Simulation summary

Pt4AlGa7 (space group #215) by DFT (r2SCAN) (remark: doubtful) => density of states within about 0.4 eV of the Fermi energy 0.321 states/eV per atom
SnSi2Ge3 (space group P3m1), neutral Ge vacancy (next to 4 Si), 24-atom cell by WC => density of states within about 0.4 eV of the Fermi energy 0.230 states/eV per atom
Pd3Ni3GeSi2 (space group P3), As substituting for Si (next to 3 Ni and 6 Pd), 1 in 6 by AM05 => density of states within about 0.4 eV of the Fermi energy 0.264 states/eV per atom
CaMgTi4O8 (space group #38) by TPSS => density of states within about 0.4 eV of the Fermi energy 0.417 states/eV per atom, spin polarization ratio near the Fermi energy 11.58 %, largest local spin magnetic moment μ_spin 0.193 μ_B
Ag3Cu3AlSn (space group Pm), Zn substituting for Cu (site 1 of 3), 1 in 12 by DFT (PBE) => density of states within about 0.4 eV of the Fermi energy 0.278 states/eV per atom
Ba2TiNbO6 (space group #123) by DFT (PBE) => density of states within about 0.4 eV of the Fermi energy 0.229 states/eV per atom
In5AlN2Sb4 (space group Pm), Ge substituting for In (site 3 of 5), 20% Ge by DFT (PBEsol) => density of states within about 0.4 eV of the Fermi energy 0.280 states/eV per atom
zinc-blende SnGe, substitutional phosphorus on the germanium site, doped with 6.25% phosphorus by DFT (PBEsol) => density of states within about 0.4 eV of the Fermi energy 0.137 states/eV per atom
BaHfCCl (space group #160), substitutional strontium on the barium site, doped with 25% strontium by DFT (PBEsol) => density of states within about 0.4 eV of the Fermi energy 0.384 states/eV per atom
ZrPt2Se3Te3, substitutional antimony on the selenium site (next to 2 Pt and 1 Zr) in a sheet, doped with 11.1% antimony by DFT (PBEsol) => density of states within about 0.4 eV of the Fermi energy 0.226 states/eV per atom
ZnNi2O4 (space group #88), substitutional lithium on the zinc site, 1 in every 4 substituted by DFT (PBEsol) => density of states within about 0.4 eV of the Fermi energy 0.521 states/eV per atom, spin polarization ratio near the Fermi energy 73.70 %, net μ_spin per cell 6.924 μ_B, largest local spin magnetic moment μ_spin 0.672 μ_B
χ-WCo3, neutral nitrogen at an interstitial site, 24-atom supercell by DFT (PBEsol) => density of states within about 0.4 eV of the Fermi energy 0.906 states/eV per atom, spin polarization ratio near the Fermi energy -2.59 %, net μ_spin per cell 2.723 μ_B, largest local spin magnetic moment μ_spin 0.239 μ_B
PdPtGe (space group #6) by DFT (PBE) => density of states within about 0.4 eV of the Fermi energy 0.228 states/eV per atom
Si5C (space group #119), neutral vacant silicon site (site 1 of 3), 30-atom supercell by RPBE => density of states within about 0.4 eV of the Fermi energy 0.045 states/eV per atom
TlBi2 (space group #191), substitutional germanium on the thallium site, 1 in every 12 substituted by DFT (PBE) (remark: doubtful) => density of states within about 0.4 eV of the Fermi energy 0.464 states/eV per atom
Hf2ZrNbO8 (space group Amm2), neutral Nb interstitial, 24-atom cell by DFT (r2SCAN) (remark: doubtful) => density of states within about 0.4 eV of the Fermi energy 0.368 states/eV per atom
Au (space group Fm-3m), Cu substituting for Au, 1 in 27 by DFT (PBEsol) (remark: doubtful) => density of states within about 0.4 eV of the Fermi energy 0.261 states/eV per atom
Nb4S5Se3 (space group #156), substitutional chlorine on the sulfur site (site 4 of 5), doped with 20% chlorine by DFT-LDA (remark: doubtful: the average over energy may be far from the value at the Fermi level itself, and can even change the other way) => density of states within about 0.4 eV of the Fermi energy 0.546 states/eV per atom
PbCdS2 (space group #123) by DFT (PBE) => density of states within about 0.4 eV of the Fermi energy 0.134 states/eV per atom
TiMoN2 (space group #194) by DFT (PBE) => density of states within about 0.4 eV of the Fermi energy 0.538 states/eV per atom
TaSiCSn (space group #25), substitutional aluminum on the tantalum site, doped with 25% aluminum by optB86b-vdW => density of states within about 0.4 eV of the Fermi energy 0.408 states/eV per atom
AgAl (space group #166), substitutional gold on the silver site, 1 in every 16 substituted by DFT-LDA => density of states within about 0.4 eV of the Fermi energy 0.335 states/eV per atom
Zr3TiN4 (space group #47), neutral hydrogen at an interstitial site, 32-atom supercell by DFT (PBE) => density of states within about 0.4 eV of the Fermi energy 0.362 states/eV per atom
cubic NbC, substitutional chlorine on the carbon site, doped with 12.5% chlorine by LAK => density of states within about 0.4 eV of the Fermi energy 0.465 states/eV per atom
LiAg7 (space group #225), substitutional indium on the silver site (next to 12 Ag), doped with 14.3% indium by DFT-LDA (remark: doubtful) => density of states within about 0.4 eV of the Fermi energy 0.232 states/eV per atom
2H-BaCoO3 (space group #194) by LDA+U => density of states within about 0.4 eV of the Fermi energy 0.364 states/eV per atom, spin polarization ratio near the Fermi energy -73.39 %, largest local spin magnetic moment μ_spin 0.802 μ_B [observed: ordered moment = 0.53 μB (hexagonal, chains of face-sharing CoO6 octahedra, for Co, neutron powder diffraction)]
Pb2GeSn (space group #25) by DFT (PBEsol) => density of states within about 0.4 eV of the Fermi energy 0.233 states/eV per atom
Sn7Si (space group P-43m), Sb substituting for Si, 1 in 4 by PBEsol+D3(BJ) => density of states within about 0.4 eV of the Fermi energy 0.137 states/eV per atom
TiNiSi2 (space group #123), neutral vacant titanium site, 32-atom supercell by PW91 => density of states within about 0.4 eV of the Fermi energy 0.512 states/eV per atom
Ru2Rh4CoPtAl8 (space group #107) by DFT (r2SCAN) => density of states within about 0.4 eV of the Fermi energy 0.237 states/eV per atom, spin polarization ratio near the Fermi energy 4.46 %, largest local spin magnetic moment μ_spin 1.150 μ_B
GaVC2 (space group P3m1) by PW91 => density of states within about 0.4 eV of the Fermi energy 0.368 states/eV per atom
TaWS2Se2 (space group #156), substitutional iodine on the selenium site (next to 3 W), 1 in every 8 substituted by PBE+D3(BJ) (remark: doubtful: the average over energy may be far from the value at the Fermi level itself, and can even change the other way) => density of states within about 0.4 eV of the Fermi energy 0.349 states/eV per atom